Simulation summary

Compound & Space group & System & Method & Remark & Result & experiment \\
\hline
beta-brass (CuZn) & Pm-3m & - & r2SCAN meta-GGA & - & atomic volume 12.5 Å³/atom & volume = 12.77 Å³/atom (diffraction) \\
C5Si9 & R3m & - & DFT (PBE) & - & atomic volume 12.5 Å³/atom & - \\
Al3 Ga5 S2 Se6 & P3m1, #156 & - & SevenNet-0+D3(BJ) (machine-learned potential) & - & atomic volume 24.0 Å³/atom & - \\
Cs1 O6 Te2 & R$\bar{3}$m, #166 & - & DFT (PBE) & - & shear modulus (VRH average) 65.86 GPa; E$_{Hill}$ 162.0 GPa; C$_{11}$ 194.8 GPa; C$_{12}$ 51.95 GPa; C$_{13}$ 55.94 GPa; C$_{33}$ 182.3 GPa & - \\
C2 Nb1 Ta1 & P$\bar{6}$m2, #187 & on the lattice of TaNbN2 & DFT (PBE) & - & average nearest-neighbor distance 2.216 Å; ⟨d$_{NN}$⟩ (C site, 6-fold coordination) 2.216 Å & - \\
Ga1 Mo4 Se8 & F$\bar{4}$3m, #216 & +1.6% biaxial strain in the (001) plane, other dimensions held & DFT (PBE) & doubtful & DOS within ~0.4 eV of E$_F$ 0.371 states/eV per atom & - \\
hexagonal close-packed Rh & - & - & r2SCAN meta-GGA & - & atomic volume 13.8 Å³/atom & Rh (Fm-3m): volume = 13.75 Å³/atom (diffraction) \\
Bi1 Hf2 K1 O6 & Amm2, #38 & +0.8% biaxial strain in the (001) plane & MS2 & - & calculated energy gap 3.56 eV & - \\
Mg1 Se3 Te3 Zn5 & P3m1, #156 & +1.12% shear strain between [11-20] and [0001] & CHGNet 0.3.0 (machine-learned potential) & - & lowest optical-branch frequency at the BZ center (negative for an imaginary mode) 11.32 cm⁻¹ & - \\
O8 Pb1 Sc4 Sr1 & Amm2, #38 & - & MACE-MPA-0 (machine-learned potential) & - & lowest optical-branch frequency at the BZ center (negative for an imaginary mode) 40.73 cm⁻¹ & - \\
MoSeTe & P3m1 & - & DFT-LDA & - & heat of formation -0.32 eV atom⁻¹ & - \\
half-Heusler TiPtGe & - & +1.6% uniaxial strain along [001] & PET-OMAD-S (machine-learned potential) & - & atomic volume 17.3 Å³/atom & - \\